When Zr2TaC2N (P-3m1, trigonal) is calculated with GGA-PBE, the calculated Eg is 0.00 eV.

We ran PBE0@PBE on AlBP2 (R3m) (-1% biaxial strain in the (11-20) plane) and found that its calculated Eg is 1.70 eV.

Experimentally, Mg0.5Zn0.5O (alloy) has a band gap of 4.5 eV (film). We ran GGA-PBE on MgZnO2 (R-3m) and found that its calculated Eg is 2.30 eV.

As measured, RuSe2 (Pa-3) has a band gap of 0.9 eV. We ran HSE on pyrite-type ruthenium diselenide and found that its calculated Eg is 1.06 eV.

We ran GGA-PBEsol on LaCuS2 (R-3m, rhombohedral) and found that its calculated Eg is 2.13 eV.

When unstrained TiAl3 (phase not stated) is measured, the band gap is 0 eV (metallic, no gap). We ran LDA on D022 TiAl3 (I4/mmm) (+1.6% uniaxial strain along [001], other dimensions held) and found that its calculated Eg is 0.00 eV.

When Hf3Ti (Pm-3m) is calculated with GGA-PBE, the calculated Eg is 0.00 eV.

In experiments on Si0.5Ge0.5 (alloy, amorphous), the optical gap is 1.45 eV (film, hydrogenated a-Si,Ge:H, about 50 at.% Ge, glow discharge, Tauc plot). When wurtzite Si0.5Ge0.5 ((0001)-plane biaxial strain: -0.8%) is calculated with GW (G₀W₀@PBE), the calculated Eg is 0.91 eV.

As measured, unstrained InP (cubic (-43m), F-43m) has a band gap of 1.35 eV. When ZB indium monophosphide ((111) in-plane biaxial strain of +1.5%, no out-of-plane cell relaxation) is calculated with GW (G₀W₀@PBEsol), the calculated Eg is 0.91 eV.

As measured, unstrained ZnO (wurtzite, P63mc) has a band gap of 3.2 eV. When wurtzite zinc monoxide (ε_[0001] = +1%, uniaxial) is calculated with HSE06@PBE, the calculated Eg is 2.55 eV.

When L11 PtCu (ε_[0001] = +1.5%, uniaxial) is calculated with GGA-PBEsol, the calculated Eg is 0.00 eV.

We ran GW (G₀W₀@PBEsol) on KLiTe (P4/nmm, tetragonal) (at 2 gigapascals) and found that its calculated Eg is 4.16 eV.

When Al2PAs (R3m) is calculated with WC, the calculated Eg is 1.26 eV.

We ran GGA-PBE on ZrTa2B6 (R-3m) and found that its calculated Eg is 0.00 eV.

We ran GW (G₀W₀@PBE) on hexagonal trilithium phosphide (P6_3/mmc, hexagonal) and found that its calculated Eg is 1.46 eV.

When unstrained ZnS (β, F-43m) is measured, the band gap is 3.6 eV (0 K). We ran HSE06@PBE on zinc-blende ZnS (F-43m) (+1% uniaxial strain along [111], other dimensions held) and found that its calculated Eg is 3.33 eV.

When ordered Sc0.5Ga0.5N (P-4m2, tetragonal) is calculated with LDA, the calculated Eg is 2.09 eV.

Measurements on LiZnN (F-43m) at ambient pressure find a band gap of 1.91 eV (at an unstated temperature). When half-Heusler lithium zinc nitride (at 15 gigapascals) is calculated with HSE03, the calculated Eg is 2.28 eV.

Experiment gives ZnTe (F-43m) a band gap of 2.26 eV (298 K). We ran HSE06@PBE on ZnTe (F-43m) and found that its calculated Eg is 2.19 eV.

When InAl2N3 (I-4m2, tetragonal) is calculated with HSE06@PBE, the calculated Eg is 2.91 eV.

We ran HSE06@PBE on GaAl2P3 (I-4m2, tetragonal) and found that its calculated Eg is 2.27 eV.

In experiments on TiH2 (phase not stated) at ambient pressure, the band gap is 0 eV (a metal, no gap). When tetragonal titanium(II) hydride (at 5 gigapascals) is calculated with GGA-PBEsol, the calculated Eg is 0.00 eV.

In experiments on BAs (cubic (zinc blende), F-43m) at ambient pressure, the band gap is 1.82 eV (single crystal, 300 K, UV-visible absorption). When c-boron monoarsenide (at 12 gigapascals) is calculated with PBE0@PBE, the calculated Eg is 2.38 eV.

When TaWMoP3 (P3m1, trigonal) is calculated with r²SCAN, the calculated Eg is 0.00 eV.